First-principles data

rev-vdW-DF2 gives NbZr2Hf2S10 (#156) a volume per atom of 21.7 A^3/atom.
r2SCAN+rVV10 predicts that 3R graphite (C) (+1% axial strain in the [0001] direction) has a volume per atom of 8.8 A^3/atom. In experiments on unstrained C (R-3m), the volume is 8.74 Å³/atom (diffraction).
OFR2 predicts that SnGaPt6 (#225) (pressure: 3 GPa) has a volume per atom of 15.3 A^3/atom.
DFT-LDA gives PbSrGe2O6 (#225) (-1.5% axial strain in the [111] direction) a volume per atom of 10.9 A^3/atom.